| crystal | space group | functional | cell volume per atom [A^3/atom] | expt. |
|---|---|---|---|---|
| N2S5Cl8O4 | P1 | r2SCAN+D4 | 22 | - |
| RaNbO3 (radium niobium oxide) | Pm-3m | DFT-r2SCAN | 14 | - |
| Sc2FeB2 (scandium iron boride) | P4/nmm | DFT-r2SCAN | 14 | - |
| FeRuCl6 (iron ruthenium chloride) | P312 | r2SCAN+U | 24 | - |
| Co4Sb2O7 | R3m | r2SCAN+U | 15 | - |
| V2AlB6 | P6/mmm | DFT-r2SCAN | 8 | - |
| K2MnSe2 (potassium manganese selenide) | Ibam | DFT-r2SCAN | 30 | volume = 30.44 Å³/atom (diffraction) |
| t-lanthanum vanadate | - | r2SCAN+U | 15 | LaVO4 (P21/c): volume = 13.91 Å³/atom (diffraction) |
| (C4H6O4)(HCl)2 | P-1 | r2SCAN+D4 | 11 | - |
| Ba2CaLu2O6 (barium calcium lutetium oxide) | I4/mmm | DFT-r2SCAN | 17 | - |
| SrAgGe (strontium silver germanide) | P63/mmc | DFT-r2SCAN | 26 | - |
| AuO2H | Pmn21 | DFT-HSE06 | 13 | - |